First-principles data

When Mg2CdZnTe4 in Cm is calculated with PBEsol, the calculated band gap is 1.30 eV.
We ran EAM (force field) on Fe₃PtPd₂Ni₂ in Amm2 ((010) biaxial strain, ε = +0.5%) and found that its mean atomic volume is 12.6 A^3/atom.
We ran LMBJ on CdSnMg2O4 in Pmm2 and found that its orientationally averaged effective hole mass (harmonic average) is 2.586 mₑ.
We ran r²SCAN+D3(BJ) on Sb₄Te₃ in R3̄m and found that its length of lattice vector a is 4.300 Å, its length of lattice vector c is 84.05 Å, its crystallographic density Dx is 6.440 g/cc, its mean nearest-neighbor separation is 3.000 Å, its shortest Sb nearest-neighbour distance is 2.914 Å and its maximum distance from Sb to its first-shell neighbors is 3.170 Å. In the lab, it shows a = 4.275, c = 83.564 Å (293 K, diffraction).
When Cu₂SiS₃ in Cm is calculated with PBEsol, the formation energy from the elements is -0.38 eV atom⁻¹.
When InGaSe₂ in P4₂/m is calculated with r2SCAN, the formation energy from the elements is -0.45 eV atom⁻¹.
We ran HSE06+D3 on C4Cl3CoO4Si in R3 and found that its crystallographic density Dx is 1.956 g/cc, its mean nearest-neighbor separation is 1.469 Å, its length of lattice vector a is 10.01 Å, its length of lattice vector c is 8.969 Å and its average nearest-neighbor distance at the 4-coordinate Si site is 2.105 Å.
When indium β-alumina (InAl₁₁O₁₇) (+2% biaxial strain in (101̄0), no Poisson relaxation) is calculated with r2SCAN, the energy relative to the unstrained structure is 10.03 meV/atom and the average in-plane stress (tensile positive) is 7.183 GPa.
When C₄H₅N₃O₂ in P1 is calculated with BLYP+D3 (remark: doubtful), the average electron effective mass is 2.99 mₑ.
When Cu₂HgIn₂S₅ in Cm is calculated with MACE-MPA-0 (machine-learned potential), the lowest optical phonon frequency at Γ (imaginary shown as negative) is 31.10 cm⁻¹.
We ran r2SCAN on Cs2HfF4Br2 in C2/m (+3% biaxial strain in the (001) plane) (remark: doubtful: two programs disagree under PBEsol) and found that its length of lattice vector a is 14.85 Å, its shortest F nearest-neighbour distance is 1.974 Å and its maximum distance from F to its first-shell neighbors is 1.974 Å.
We ran MS0 on Al₈SiCN₄S₂ in Amm2 (under uniaxial strain of -3% in the [100] direction) and found that its mean density of states in a window of roughly ±0.4 eV centred on EF is 0.105 states/eV per atom.
We ran evGW0@r²SCAN on C₂₂H₁₂S₂ in P2₁ and found that its calculated minimum direct band gap is 3.260 eV.
When La₃RuGa in Fmmm (applied [001]–[100] shear of +4.5%) is calculated with vdW-DF, the mean density of states in a window of roughly ±0.2 eV centred on EF is 0.769 states/eV per atom.
We ran r²SCAN+rVV10 on PtMo₂Se₂Te₄ in P6̄m2 (+2% biaxial strain in (0001), no Poisson relaxation) and found that its mean density of states in a window of roughly ±0.2 eV centred on EF is 0.343 states/eV per atom, its energy relative to the unstrained structure is 7.870 meV/atom and its average in-plane stress (tensile positive) is 2.545 GPa.
When HfSn₃S₈ in P3m1 is calculated with PET-OMat-S+D3(BJ) (machine-learned potential) (remark: without LO-TO splitting), the top zone-centre optical mode is 360 cm⁻¹.
When CaMoMnP₂ in I4̄m2 is calculated with r2SCAN (remark: doubtful: it relaxed to a cell whose proportions differ from the given one's by over 8%), the magnetization M is 0.63 μB/atom.
When Sn4SSe3 in C2/m is calculated with MACE-MPA-0 (machine-learned potential), the formation energy from the elements is -0.43 eV atom⁻¹.
When CrRh5 in P4/mmm is calculated with PBEsol, the formation energy from the elements is -0.04 eV atom⁻¹.
We ran r2SCAN on Mg₂ZrSnO₆ in R3 and found that its arithmetic mean of the Voigt and Reuss shear moduli is 95.59 GPa, its VRH Young's modulus is 241.9 GPa, its second-order elastic constant C11 is 310.5 GPa, its second-order elastic constant C12 is 125.8 GPa and its second-order elastic constant C13 is 102.9 GPa.
When CCl₂F₂ in Fdd2 (P = 4 GPa) is calculated with r²SCAN+D3(BJ) (remark: doubtful), the orientationally averaged effective hole mass (harmonic average) is 5.161 mₑ.
When CaHfS₃ in R3̄ is calculated with r2SCAN, the mean atomic volume is 23.6 A^3/atom.
When Mo₂As₃ in C2/m (under uniaxial strain of +2% in the [001] direction) is calculated with CHGNet 0.3.0 (machine-learned potential), the mean atomic volume is 17.7 A^3/atom.
We ran r²SCAN+D3(BJ) on C₁₆H₆S₆ in C2/c (P = 6 GPa) and found that its maximum distance from S to its first-shell neighbors is 1.733 Å and its ΔV/V0 is -18.31 %.
We ran PBEsol on Rh2CoAl3 in P4/mmm and found that its second-order elastic constant C13 is 135.9 GPa, its second-order elastic constant C33 is 351.7 GPa, its second-order elastic constant C44 is 128.0 GPa, its largest on-site spin moment is 0.276 μ_B, its νH is 0.263 and its longitudinal sound speed in the polycrystalline material is 6.860 km s⁻¹.
When LiNbS₂ in P6̄m2 is calculated with PBEsol, the lowest optical phonon frequency at Γ (imaginary shown as negative) is 207.8 cm⁻¹.
When C₁₀H₄F₂O₂Se in Pnma is calculated with HSE06+D3, the calculated band gap is 4.23 eV.
We ran LDA on RbH₂I in Pmmn and found that its calculated minimum direct band gap is 4.065 eV.
When Ga₃AlBSb₅ in R3m ((0001) biaxial strain, ε = +3%) is calculated with PET-OMat-S (machine-learned potential), the mean atomic volume is 29.0 A^3/atom.
We ran MACE-MPA-0 (machine-learned potential) on Sc₂AsSb in P6₃/mmc and found that its mean atomic volume is 23.0 A^3/atom.
When La₂FeAlO₆ in C2/m ((001) biaxial strain, ε = +1%) is calculated with MACE-MPA-0 (machine-learned potential), the energy relative to the unstrained structure is 2.238 meV/atom and the average in-plane stress (tensile positive) is 2.992 GPa.
When CsNaMgPb in Ama2 is calculated with PBEsol, the mean atomic volume is 39.7 A^3/atom.